Computed values

At the r2SCAN meta-GGA level, rutile ZnF2 in P42/mnm (remark: of the electrons alone, at long wavelengths) shows a RI of 1.55 and a birefringence magnitude of 0.0317. In experiments on it, the refractive index is 1.497 (rutile, single crystal).

According to PBE0, rock-salt NaF in Fm-3m (remark: of the electrons alone, at long wavelengths) has a RI of 1.33 and a birefringence magnitude of 0.000. Experimentally, it has a refractive index of 1.328 (villiaumite, cubic, at 589 nm, approximate value).

According to r2SCAN meta-GGA, wurtzite beryllium monoxide (r2SCAN-D4 optimized structure) (remark: of the electrons alone, at long wavelengths) has a RI of 1.72 and a birefringence magnitude of 0.0159. Experiment gives BeO (P63mc) a refractive index of 1.719 (hexagonal, 293 K) and a size of the birefringence of 0.015 (bromellite, at 589 nm).

At the PBE+D3 level, orthorhombic caesium lead bromide in Pnma (remark: of the electrons alone, at long wavelengths) shows a RI of 2.09 and a birefringence magnitude of 0.0440.

According to revPBE+D3, Li2B4O7 in I41cd (remark: of the electrons alone, at long wavelengths) has a RI of 1.63 and a birefringence magnitude of 0.0638. When Li2B4O7 (I41cd) is measured, the refractive index is 1.552 (at 633 nm, along c) and the size of the birefringence is 0.055 (at 1014 nm).

At the r2SCAN meta-GGA level, α-TeO2 in P41212 (on the r2SCAN+D4 structure) (remark: of the electrons alone, at long wavelengths) shows a RI of 2.26 and a birefringence magnitude of 0.146. Measurements on it find a refractive index of 2.26 (at 633 nm) and a size of the birefringence of 0.16 (paratellurite, single crystal, at 589 nm).

According to RPBE, CaWO4 (calcium wolframate) in I41/a (remark: of the electrons alone, at long wavelengths) has a RI of 1.89 and a birefringence magnitude of 0.00965. In the lab, it shows a refractive index of 1.92 (scheelite, at 589 nm, mean index) and a size of the birefringence of 0.017 (scheelite, single crystal, natural gem mineral).

According to r2SCAN+D3, zabuyelite (Li2CO3) in C2/c (remark: of the electrons alone, at long wavelengths) has a RI of 1.54 and a birefringence magnitude of 0.140. In the lab, it shows a refractive index of 1.43 (monoclinic, at 589 nm, lower of two listed values).

According to RPBE, SrGa2O4 (strontium gallate) in P21/c (remark: of the electrons alone, at long wavelengths) has a RI of 1.83 and a birefringence magnitude of 0.0459.

According to PBE0, aragonite CaCO3 in Pnma (remark: of the electrons alone, at long wavelengths) has a RI of 1.62 and a birefringence magnitude of 0.146. In the lab, it shows a refractive index of 1.632 (aragonite, at 589 nm, mean of principal indices) and a size of the birefringence of 0.156 (aragonite, at 589 nm).

According to PBE+D3, Ba3MgNb2O9 (barium magnesium niobium oxide) in P-3m1 (remark: of the electrons alone, at long wavelengths) has a RI of 2.20 and a birefringence magnitude of 0.0378.

According to r2SCAN with independent particles and HSE06's gap, at 589 nm, cubic SrF2 in Fm-3m (on the r2SCAN structure) has a RI of 1.46 and a birefringence magnitude of 0.000. In experiments on it, the refractive index is 1.44.

According to RPBE, zinc blende aluminium arsenide (remark: of the electrons alone, at long wavelengths) has a RI of 3.07 and a birefringence magnitude of 0.000. In the lab, AlAs (F-43m) shows a refractive index of 2.97 (at 900 nm).

At the HSEsol level, 6H-perovskite Ba3MgSb2O9 (remark: of the electrons alone, at long wavelengths) shows a RI of 1.90 and a birefringence magnitude of 0.0258.

According to B3LYP, kyawthuite (bismuth antimonate) in C2/c (remark: of the electrons alone, at long wavelengths) has a RI of 2.16 and a birefringence magnitude of 0.142.

At the r2SCAN meta-GGA level, layered perovskite strontium pyroniobate in Cmc21 (remark: of the electrons alone, at long wavelengths) shows a RI of 2.09 and a birefringence magnitude of 0.129. When Sr2Nb2O7 (Cmc21) is measured, the refractive index is 2.17 (at 589 nm, greatest principal value).